Computed values

Calculations on Nb3Cu (space group No. 129) with HISS yield a density of states within about 0.4 eV of the Fermi level of 0.671 states/eV per atom.
Calculations on KGa3 (space group No. 22) with TASK yield a calculated widest gap near the Fermi level of 0.653 eV and a calculated gap between filled and empty levels of 0.653 eV.
With HISS, we obtain for the (100) surface of Fe3Ir8 (space group C2/m) (4.1 Å film) (remark: doubtful) a work function of 5.0 eV.
Calculations on the neutral strontium vacancy (V(Sr)) in SrPdF6 (space group No. 148) (32-atom simulation cell) with DFT-HSE06 yield a calculated widest gap near the Fermi level of 2.846 eV, a calculated gap between filled and empty levels of 0.000 eV, a net spin moment of the cell of 2 μB and a largest spin moment on one atom of 0.267 μB.
Calculations on FePd2Ni5(100) (space group No. 139) (7.3-Å-thick slab) with DFT-r2SCAN yield a work function of 4.7 eV.
With DFT-r2SCAN, we obtain for YNiAl3 (space group Pnma) a lattice constant a of 8.119 Å, a lattice constant b of 4.029 Å, a lattice constant c of 10.61 Å, a density of 4.374 g/cm³, a mean distance to the nearest neighbour of 2.524 Å and a shortest distance between two atoms of 2.341 Å. In experiments on it, a = 8.153 Å (polycrystal, X-ray powder diffraction, on the paper's own axes).
With DFT-PBEsol, we obtain for ordered In0.2Ga0.8P0.2As0.8(010) (space group No. 44) (8.1-Å-thick slab) an ionization potential of 4.9 eV.
Calculations on substitutional cadmium on the magnesium site (Cd(Mg)) (next to 4 In and 8 Mg) in ordered Mg3In0.5Al0.5 (space group No. 123) (1 out of 24) with DFT-r2SCAN yield a lattice constant a of 4.439 Å, a lattice constant c of 8.706 Å, a mean distance from the doped site to its 12 nearest neighbours of 3.142 Å and a change in volume per atom of -0.112 %.
With AM05, we obtain for Ni8Au (space group No. 139) a density of states within about 0.4 eV of the Fermi level of 1.549 states/eV per atom, a spin polarisation near the Fermi level of -62.46 % and a largest spin moment on one atom of 0.580 μB.
Calculations on ordered PbS0.2Se0.6Te0.2 (space group No. 107) with DFT-PBEsol (remark: without LO-TO splitting) yield a highest zone-center phonon frequency of 191 cm⁻¹.
Calculations on IrRhCoCu (space group No. 156) with DFT-PBEsol yield a longitudinal speed of sound in a polycrystal of 5.408 km/s, a transverse speed of sound in a polycrystal of 2.837 km/s and an elastic Debye temperature of 405.4 K.
Calculations on Al substituting for Fe in Na2FeSe2 (space group Ibam) (1 in 6) with DFT-PBEsol (remark: not the ground state) yield a net spin moment of the cell of 19 μB and a largest spin moment on one atom of 3.152 μB.
With MACE-MPA-0 (machine-learned potential), we obtain for neutral hydrogen in an interstitial position (H(i)) in YLuTa2O8 (space group No. 5) (24-site supercell, all Δμ = 0 relative to the elemental phases) a formation energy of 0.4 eV.
With DFT-PBEsol, we obtain for MoCoGa(110) (space group No. 216) (9.8-Å-thick slab) a surface energy of 2.7 J/m².
With vdW-DF-C09, we obtain for TaCo2 (space group No. 227) a calculated band gap of 0.0 eV.
Calculations on IrRhPd(10-10) (space group No. 164) (4.7-Å-thick slab) with HSE03 yield a calculated band gap of 0.0 eV.